DFT results

We ran PET-OMAD-S (machine-learned potential) on trigonal NbSiC₂ (space group P3m1, #156) and found that its ΔHf is 0.06 eV per atom.
When orthorhombic ZnCd₅O₆ (space group Amm2, #38) is calculated with DFT-PBE (remark: doubtful: it includes the strain energy of another functional's geometry), the ΔHf is -1.07 eV per atom.
When hexagonal RuYB (space group P6̄2m, #189) is calculated with DFT-PBEsol, the ΔHf is -0.26 eV per atom.
When SbNbO4 (space group Pnna) is calculated with DFT-PBE (remark: doubtful: it includes the strain energy of another functional's geometry), the ΔHf is -2.05 eV per atom.
We ran BLYP on CuZn3O4 (space group P3m1) (remark: doubtful: it includes the strain energy of another functional's geometry) and found that its ΔHf is -1.42 eV per atom.
When HfZrNbN3 (space group P3m1) is calculated with SevenNet-0 (machine-learned potential), the ΔHf is -1.49 eV per atom.
When orthorhombic Ni₅Pt₃MnFe₃ (space group Pmmm, #47) is calculated with revPBE (remark: doubtful: it includes the strain energy of another functional's geometry), the ΔHf is -0.14 eV per atom.
When MgCdZn2O4 (space group Pm) is calculated with DFT-PBEsol, the ΔHf is -1.66 eV per atom.
When cubic Ni₁₆Eu₆Si₇ (space group Fm3̄m, #225) is calculated with PBE+U, the ΔHf is -0.36 eV per atom.
We ran DFT (LDA) on rhombohedral AuCsF₂ (space group R3̄m, #166) (remark: doubtful: it relaxed to a cell whose proportions differ from the given one's by over 8%) and found that its ΔHf is -1.50 eV per atom.
When hexagonal TiSiO₄ (space group P6₃mc, #186) is calculated with DFT-PBEsol (remark: doubtful: it includes the strain energy of another functional's geometry), the ΔHf is -2.87 eV per atom.
When WMo2VS8 (space group Pmm2) is calculated with DFT (LDA), the ΔHf is -1.08 eV per atom.
We ran DFT-r2SCAN on tetragonal SnHfMg₂O₆ (space group P4/mmm, #123) (remark: doubtful: it includes the strain energy of another functional's geometry) and found that its ΔHf is -2.32 eV per atom.
When trigonal HfSiGe₂ (space group P3m1, #156) is calculated with PET-MAD-S 1.6 (machine-learned potential), the ΔHf is 0.27 eV per atom.
As measured, Sc2O3 (Ia-3) has a formation enthalpy of -1908.7 kJ/mol (298 K). When rhombohedral Sc₂O₃ (space group R3̄c, #167) is calculated with MACE-MPA-0 (machine-learned potential), the ΔHf is -3.67 eV per atom.
When CsSrF3 (space group Pm-3m) is calculated with DFT-PBE (remark: doubtful: it includes the strain energy of another functional's geometry), the ΔHf is -3.39 eV per atom.
When Cd5SnS2Se4 (space group P3m1) is calculated with DFT-PBEsol, the ΔHf is -0.49 eV per atom.
When rhombohedral AgNiRu₂ (space group R3̄m, #166) is calculated with PET-OMat-S (machine-learned potential), the ΔHf is 0.36 eV per atom.
We ran DFT-r2SCAN on orthorhombic VMoN₂ (space group Pmm2, #25) and found that its ΔHf is -0.93 eV per atom.
We ran DFT-PBE on tetragonal PdIrGe (space group P4/nmm, #129) (remark: doubtful: it includes the strain energy of another functional's geometry) and found that its ΔHf is -0.17 eV per atom.
We ran PET-OMat-S (machine-learned potential) on AlBNP (space group P3m1) (remark: doubtful: it includes the strain energy of another functional's geometry) and found that its ΔHf is -0.07 eV per atom.
We ran DFT-PBE on tetragonal Cd₂VGe (space group P4/mmm, #123) and found that its ΔHf is 0.24 eV per atom.
We ran DFT-PBE on trigonal PtCo₂Si₆ (space group P3̄m1, #164) (remark: doubtful: it includes the strain energy of another functional's geometry) and found that its ΔHf is -0.40 eV per atom.
When rhombohedral VNbTa₂C₃ (space group R3m, #160) is calculated with DFT-PBE (remark: doubtful: it includes the strain energy of another functional's geometry), the ΔHf is -0.65 eV per atom.
We ran DFT-PBEsol on triclinic Cd₃ZnBe₂Te₆ (space group P1, #1) and found that its ΔHf is -0.35 eV per atom.
Measurements on HfO2 (phase not stated) find a formation enthalpy of -273.6 kcal/mol, or -3.955 eV/atom (298.15 K, combustion calorimetry). When rutile HfO₂ is calculated with DFT-PBE (remark: doubtful: it includes the strain energy of another functional's geometry), the ΔHf is -3.60 eV per atom.
When orthorhombic NbY₃O₇ (space group Cmcm, #63) is calculated with DFT-PBE, the ΔHf is -3.36 eV per atom.
When rhombohedral Zr₅SnN₈ (space group R3̄m, #166) is calculated with DFT-PBEsol (remark: doubtful: it includes the strain energy of another functional's geometry), the ΔHf is -1.32 eV per atom.
When PbGeO2 (space group Cm) is calculated with DFT-r2SCAN (remark: doubtful: it includes the strain energy of another functional's geometry), the ΔHf is -1.15 eV per atom.
When trigonal Cd₆SSe₂Te₃ (space group P3m1, #156) is calculated with PET-OMat-S (machine-learned potential), the ΔHf is -0.52 eV per atom.
In the lab, LiBr (Fm-3m) shows a formation enthalpy of -350.2 kJ/mol (298 K, thermochemical tables). We ran DFT-r2SCAN on rock-salt LiBr (space group Fm3̄m, #225) and found that its ΔHf is -1.85 eV per atom.
When B2 CoFe (space group Pm3̄m, #221) is calculated with DFT (LDA), the ΔHf is 0.02 eV per atom.